| Compound | Space group | Case | Method | Remark | Result | experiment |
|---|---|---|---|---|---|---|
| TlGa3Ge4Te4 | P1 | - | DFT-LDA | - | calculated electronic gap between occupied and empty levels 0.023 eV | - |
| hcp Ag | - | substitutional B, 1 in every 36 substituted | PET-OMAD-S (machine-learned potential) | - | energy of substitution 3.01 eV | - |
| Cr3Ga | Pm-3n | Zn substituting for Ga, 1 in 8 | PET-OMat-S (machine-learned potential) | - | energy of substitution 0.86 eV | - |
| A15 Nb3Al | - | Sn replacing Al, 1 in every 8 substituted | PET-MAD-S 1.6 (machine-learned potential) | - | energy of substitution 0.04 eV | - |
| Tl3VS4 | I-43m | - | GGA-PBEsol | - | ΔH_f -0.59 eV atom⁻¹ | - |
| Cu3Au-type La3In(111) surface | - | 8.8-Å-thick slab | GGA-PBE | - | mean NN distance 3.443 angstrom; slab thickness between the outermost nuclei 5.836 angstrom; minimum interatomic distance 3.402 angstrom | - |
| SnC | R3m | neutral Sn monovacancy (site 4 of 4), C-rich case, periodic cell with 32 atoms | PBE+D3(BJ) | doubtful: it includes the strain energy of another functional's geometry | E_form 5.90 eV | - |
| 2H-Si0.5Ge0.5(11-20) surface | - | H-terminated 9.8 Å slab | HSE06@PBE | - | calculated E_g^dir 2.459 eV | - |
| fluorite-type LuH2(110) surface | - | 14.2-Å-thick slab | MACE-MPA-0 (machine-learned potential) | - | γ_surf 1.12 J m⁻² | - |
| InAl6 | C2/m | - | GGA-PBEsol | - | a-axis lattice constant 9.475 angstrom; cell length b 2.925 angstrom; lattice parameter c 8.936 angstrom; ρ 3.723 g/cm3; mean NN distance 2.847 angstrom; β (conventional cell) 94.68 ° | - |
| SnGeSeTe(11-20) surface | R3m | 6.3-Å-thick slab | GGA-PBE | doubtful: it includes the strain energy of another functional's geometry | γ_surf 0.31 J m⁻² | - |
| CdZn2S2Se | F222 | - | PET-OMat-S (machine-learned potential) | - | average volume per atom 23.2 A^3/atom | - |
| cotunnite (PbCl2) | - | (100) slab, 7.5-Å-thick slab | HSE06@PBE | - | E_vac − E_CBM 2.64 eV | - |
| SrPbRu2O6 | I-42m | - | GGA-PBE | - | total magnetic moment per atom 0.32 μ_B/atom | - |
| Ba2ScTaO6 | Pmm2 | neutral interstitial H, supercell size: 30 atoms | GGA-PBE | - | calculated largest gap near E_F 1.725 eV; calculated electronic gap between occupied and empty levels 0.000 eV | undoped Ba2ScTaO6 (Fm-3m): band gap 4.66 eV (powder, diffuse reflectance) |
| ordered InSe0.75S0.25 | Pm-3m | - | GGA-PBEsol | - | average volume per atom 23.9 A^3/atom | - |